DFT results

When a S(O) center (site 1 of 3) in calcium metavanadate [C2/m, #12] (1/36 substitution) is calculated with LDA, the computed widest gap near the Fermi level is 1.970 eV and the computed gap between filled and empty levels is 1.970 eV.
When a (001) slab of MgY2Se3 (thickness ≈ 9 Å, indices referred to the ordered cell) is calculated with GGA-PBEsol, the lattice constant a is 3.952 Å, the mean distance to the nearest neighbour is 2.766 Å and the height between the outermost atoms is 6.020 Å.
We ran TASK on a P(S) center (next to 6 Mg) in MgPbSSe [P-6m2, #187] (1/8 substitution) (remark: doubtful: the moment doesn't fit the electron count, so bands are partly filled on this k-mesh) and found that its net spin moment of the cell is 0.889 μB and its largest spin moment on one atom is 0.266 μB.
We ran r²SCAN on a Pd(Y) center in orthorhombic yttrium nickelate perovskite (1/8 substitution) (remark: doubtful: the cells may differ in a second way, such as a distortion that only some of them made, so their differences needn't come from the stated change) and found that its density of states within about 0.4 eV of the Fermi level is 0.103 states/eV per atom, its spin polarisation near the Fermi level is 84.17 % and its largest spin moment on one atom is 1.378 μB.
When the (001) surface of Na4SnSe4 [P-421c, #114] (thickness t = 10.9 Å) is calculated with HSEsol, the computed smallest direct gap is 2.556 eV.
When an ultrathin sheet of arsenious oxide [C2, #5] (4-layer slab) is calculated with HSE12s, the electron affinity is 1.9 eV.
When the (010) surface of MgCd4SeTe4 [Cm, #8] (thickness t = 9.1 Å) is calculated with r²SCAN, the surface energy is 0.3 J/m2.
We ran HSE on RbNaHg2Br6 [R-3, #148] and found that its computed smallest direct gap is 3.244 eV.
When a neutral As-on-P antisite (site 1 of 6) in In7GaP6As2 [Pm] (32-atom cell) is calculated with r²SCAN, the mean outward shift of the defect site's first shell of neighbours is 0.051 Å and the largest shift of a host atom is 0.057 Å.
When ordered LiTe0.5S1.5 [P21/c, #14] is calculated with N12-SX, the computed smallest direct gap is 1.361 eV. Measurements on it find a band gap of 1.95 eV (powder, diffuse reflectance).
We ran HSE12s on SrRu2IrGa4 [R-3m, #166] and found that its density of states within about 0.4 eV of the Fermi level is 0.421 states/eV per atom.
When the (101) surface of LaAuO [P4/nmm, #129] (thickness t = 14.1 Å) is calculated with r²SCAN, the electron affinity is 3.4 eV.
We ran r²SCAN+SOC on a neutral Rh(Ge) center (5-fold site) in La2Rh4AlGe3 [P-4m2, #115] (30-atom supercell) and found that its density of states within about 0.4 eV of the Fermi level is 0.577 states/eV per atom.
When a sheet of In4Se3S is calculated with LDA (remark: doubtful), the electron affinity is 4.8 eV.
We ran r²SCAN+D3(BJ) on HfP2O6F2 [P-3m1] and found that its computed smallest direct gap is 5.504 eV.
When an Au(Ti) center in L12 TiPd3 (1/8 substitution) is calculated with r²SCAN (remark: doubtful), the substitution energy is 1.5 eV.